Simulation summary

- ZrSeS [P3m1]: r2SCAN atomisation energy per atom 5.40 eV atom⁻¹
- In₃Ce [Pm-3m]: r2SCAN atomisation energy per atom 3.34 eV atom⁻¹
- Tl₂Te₃ [Cc]: r2SCAN volume 37 Å³ per atom; vs experiment: volume = 32.91 Å³/atom (diffraction)
- alpha-GeSe [Pnma]: PBE0 electronic part of the relative permittivity (εel) 11.2
- cotunnite-type CaH₂ [Pnma]: HSE06 volume 12 Å³ per atom; vs experiment: volume = 12.25 Å³/atom (150 K, diffraction)
- WK₂O₄ [C2/m]: rVV10 lattice parameter a 12.363 Å, lattice parameter b 6.081 Å, length of lattice vector c 7.526 Å, unit-cell angle β 115.63 deg; vs experiment: a = 12.39, b = 6.105, c = 7.56 Å (crystal structure determination, on the paper's own axes)
- VAlTe₂O₈ [P2₁/c], lattice parameters and atomic positions from r2SCAN+rVV10: an optimally tuned hybrid with spin-orbit coupling calculated smallest valence-to-conduction band separation at the same k-point 4.71 eV; vs experiment: band gap = 2.9 eV (UV-vis diffuse reflectance)
- SnHf₂C MAX phase: RPBE bulk modulus 130 GPa; vs experiment: bulk modulus = 169 GPa (211 MAX phase, hexagonal, powder, 300 K, high-pressure energy-dispersive XRD in DAC)
- TaCaO₂N [Pmc2₁]: optB88-vdW lattice parameter a 7.820 Å, lattice parameter b 5.566 Å, length of lattice vector c 5.688 Å
- Sr₄V₂O₂₁Se₆ [Fdd2]: revPBE (remark: it relaxed far from the starting structure) lattice parameter a 12.401 Å, lattice parameter b 26.862 Å, length of lattice vector c 13.675 Å; vs experiment: a = 12.158, b = 25.161, c = 12.859 Å (296 K, diffraction, on the paper's own axes)
- spinel Co₃O₄: rev-vdW-DF2 (remark: without LO-TO splitting) highest-frequency Γ mode without LO–TO splitting 629 cm⁻¹; vs experiment: highest zone-centre phonon = 690 cm⁻¹ (roughly, at room temperature, by Raman scattering, on a polycrystal)
- C-type Gd₂O₃: r2SCAN+D4 lattice parameter a 10.777 Å; vs experiment: a = 10.813 Å
- pyrite FeS₂ [Pa-3], r2SCAN-optimized structure: PBEsol-1/2 calculated bandgap energy 1.6 eV
- double perovskite NbYbSr₂O₆: PBE0 (remark: of the electrons alone, at long wavelengths) refraction index 2.01, birefringence 0.00821
- Cs₅P₅Se₁₂ [P-4]: BLYP volume 41 Å³ per atom; vs experiment: volume = 33.46 Å³/atom (292 K, diffraction)
- YTe₃ [Cmcm]: PBE lattice parameter a 4.316 Å, lattice parameter b 27.061 Å, length of lattice vector c 4.378 Å
- CsCl-type TlBr [Pm-3m]: PBEsol volume 30 Å³ per atom; vs experiment: volume = 31.52 Å³/atom (diffraction)
- FeHoO₃ perovskite: r2SCAN+rVV10 (remark: in its own antiferromagnetic order; 4f moments left out) magnetization M 0.0 μB per atom; vs experiment: saturation moment per atom = 0.0082 μB (orthoferrite, in a saturating field, weak ferromagnetic moment of canted antiferromagnet)
- fluorite EuF₂: optB88-vdW lattice parameter a 5.824 Å; vs experiment: a = 5.85 Å (cubic)
- BaV₂O₈Se [Pnma]: BLYP volume 16 Å³ per atom; vs experiment: volume = 14.02 Å³/atom (296 K, diffraction)
- zinc-blende ZnS [F-43m]: HSEsol zone-center TO phonon frequency 284 cm⁻¹; vs experiment: zone-centre TO phonon = 271 cm⁻¹ (cubic, 298 K, Raman scattering)
- alpha-Fe2O3 [R-3c]: HSE06+D3 volume 10 Å³ per atom; vs experiment: volume = 10.06 Å³/atom (diffraction)
- FeI2 [P-3m1]: revPBE+D3 (remark: D3 may have made this false) calculated bandgap energy 0.0 eV
- Ba2BiFeS5 [Pnma]: revPBE (remark: in its own antiferromagnetic order) magnetization M 0.0 μB per atom